DFT results

Q: What does rSCAN give for ordered K0.5Na0.5Br [#164]?
A: The calculated electronic band gap is 4.82 eV.

Q: What does PBE0 give for indium scandium oxide (InScO3) [#156] (on the lattice of YScO3)?
A: The calculated electronic band gap is 3.65 eV.

Task: estimate the HSE06@PBE result for ordered In0.5Al0.5N [#156] (+1% biaxial strain in the (0001) plane).
Answer: calculated electronic band gap 2.07 eV
Experimentally, In0.5Al0.5N (alloy, wurtzite, P63mc) has an optical gap of 2.56 eV (film, sputtered on sapphire, degenerate n-type 10^20-10^21 cm-3, Burstein-Moss shifted).

Task: estimate the DFT (LDA) result for rubidium scandium copper nitride (RbScCuN2) [#115].
Answer: calculated electronic band gap 0.00 eV

Q: What does HSE06@PBE give for a sheet of GeBiSbTe4?
A: The calculated electronic band gap is 0.80 eV.

Task: estimate the r2SCAN+rVV10 result for brannerite-type CdV2O6 [#12] (+3% biaxial strain in the (010) plane, other dimensions held).
Answer: calculated electronic band gap 2.62 eV

Q: What does HSE06@PBE give for a two-dimensional crystal of GeSe (+3% biaxial strain in its plane)?
A: The calculated electronic band gap is 1.52 eV.

Q: What does DFT (PBE) give for zirconium tantalum germanide (ZrTaGe2) [#25] (at 2.5 GPa)?
A: The calculated electronic band gap is 0.00 eV.

Q: What does DFT (LDA) give for wurtzite ZnTe [#186]?
A: The calculated electronic band gap is 1.32 eV.
In experiments on ZnTe (P63mc), the band gap is 2.3 eV (nanostructure, micro-photoluminescence of single nanowires at room temperature).

Task: estimate the DFT (LDA) result for ordered WSe0.5Te1.5 [#156].
Answer: calculated electronic band gap 0.71 eV

Q: What does RPBE+D3 give for Ag2Ga2Se3Te [#156]?
A: The calculated electronic band gap is 0.00 eV.

Task: estimate the hybrid DFT (HSE06) result for titanium sulfide (TiS2) [#186].
Answer: calculated electronic band gap 0.54 eV
Experiment gives TiS2 (C6 (CdI2 type), P-3m1) an optical gap of 0.7 eV (298 K, near-stoichiometric, slightly Ti-rich).

Task: estimate the DFT (PBE) result for Li2HgGeO4 [C2221] (+3% uniaxial strain along [010], other dimensions held).
Answer: calculated electronic band gap 1.57 eV

Q: What does PBE0 give for rhombohedral KAsF6?
A: The calculated electronic band gap is 7.98 eV.

Task: estimate the optB88-vdW result for Hf2Zr3N5 [C2/m] (-1.2% biaxial strain in the (010) plane).
Answer: calculated electronic band gap 0.00 eV

Task: estimate the DFT (LDA) result for magnesium indium aluminum oxide (MgInAlO4) [#160] (+1.2% uniaxial strain along [0001]).
Answer: calculated electronic band gap 2.51 eV